Calculated properties

compound; symmetry; case; method; remark; result; measured
TiAg₂Al₉; P4/mmm; neutral V_Al center (site 1 of 4), 48-atom cell, from the pure elements; OFR2; doubtful: it includes the strain energy of another functional's geometry; formation energy 0.78 eV; -
BaLaO; P4/nmm; C_O center, 1 in 8; HSE06; -; density of states within about 0.4 eV of the Fermi level 0.787 states/eV per atom; -
Rh₃GeBi₂; Cm; Pb_Bi center, 1 in 12; SG4; -; density of states within about 0.4 eV of the Fermi level 0.543 states/eV per atom; -
Na₅PuO₆; C2/m; S_O center (site 1 of 2), 1 in 18; rVV10+U; -; "net spin moment of the cell 3 μB; largest spin moment on one atom 1.606 μB"; -
HfCu₂In; Fm3̄m; -; HSE06; -; "density of states within about 0.2 eV of the Fermi level 0.255 states/eV per atom; mean Fermi velocity 9.188 10⁵ m/s"; -
Sr3SiO; Imma; Sb substituting for Si, 1 in 8; r2SCAN+D3(BJ)-ATM; -; "theoretical widest gap near the Fermi level 0.352 eV; theoretical gap between filled and empty levels 0.000 eV"; undoped Sr3SiO (Pnma): band gap = 0.84 eV (powder, diffuse reflectance)
ordered Sc₀.₃In₀.₁Ga₀.₂Al₀.₄N; C2; -; HSE06; -; energy of mixing from In2GaAl2N5 and Sc2GaAl2N5 in the I-4m2 structure -4.834 meV/atom; -
(100) MnFe₇ surface; I4/mmm; 5.9 Å film; vdW-DF2; -; net magnetic moment 2.30 μB/atom; -
Ag₂Cu₃Al₈; Cmmm; -; optB86b-vdW; -; theoretical band gap 0.00 eV; -
(112̄0) CoPt₂Cu surface; R3m; 4.0 Å film; GGA-PBEsol; -; work function 5.08 eV; -
Ga₁₁GeSe₆S₆; P3; far pair; GW (G0W0 from r2SCAN); -; "theoretical widest gap near the Fermi level 1.202 eV; theoretical gap between filled and empty levels 1.202 eV"; -
BaAuGe; P6₃/mmc; Rb_Ba center, 5.56% Rb; LDA; -; density of states within about 0.4 eV of the Fermi level 0.720 states/eV per atom; -
ordered Cd₀.₂₅Zn₀.₇₅S₀.₅Se₀.₅; P4̄m2; P_S center, 1 in 8; HSE06; -; substitution energy 2.69 eV; -
LaPdGa₂Si; Imm2; -; r2SCAN+SOC; -; formation energy -0.78 eV/atom; -
(112̄0) V₂O₃ surface; R3̄; 9.5 Å film; GGA-PBEsol; -; net magnetic moment 0.29 μB/atom; -
LaRh₆Si₃Sb; P6̄m2; Al_Si center, 1 in 9; GGA-PBEsol; -; density of states within about 0.4 eV of the Fermi level 0.409 states/eV per atom; -
(101̄0) ZrOsAs surface; P6̄2m; 22.7 Å film; r²SCAN; -; density of states within about 0.2 eV of the Fermi level 0.497 states/eV per atom; -
Mg₂IrCuO₆; R3; neutral V_Cu center, 40-atom cell, from the pure elements; HSE06; doubtful: it includes the strain energy of another functional's geometry; formation energy 2.42 eV; -
TaOCl2Br; C2/m; Te substituting for Cl (2-fold site), 1 in 12; HSE06+D3(BJ); -; "theoretical widest gap near the Fermi level 1.983 eV; theoretical gap between filled and empty levels 1.983 eV; net spin moment of the cell 1 μB; largest spin moment on one atom 0.607 μB"; -
HgZn4STe4; Imm2; -; MACE-MPA-0 (machine-learned potential); -; "shear modulus (Hill average) 19.60 GPa; Young's modulus (Hill average) 51.29 GPa; Poisson's ratio (Hill average) 0.308; longitudinal speed of sound in a polycrystal 3.510 km/s; transverse speed of sound in a polycrystal 1.849 km/s; elastic Debye temperature 200.1 K"; -
(001) AuCuSeS₃ surface; P2₁/m; 15.3 Å film; HSE06; -; surface energy 0.15 J/m2; -
(101̄0) Pt₂Si₃ surface; P6₃/mmc; 13.5 Å film; SG4; -; density of states within about 0.2 eV of the Fermi level 0.417 states/eV per atom; -
Ti₁₃Ni₂; P1̄; -; r²SCAN; -; density of states within about 0.4 eV of the Fermi level 1.167 states/eV per atom; -
ThCd2; P6/mmm; (10-11) surface, 8.0 Å film; GGA-PBEsol; -; work function 3.67 eV; -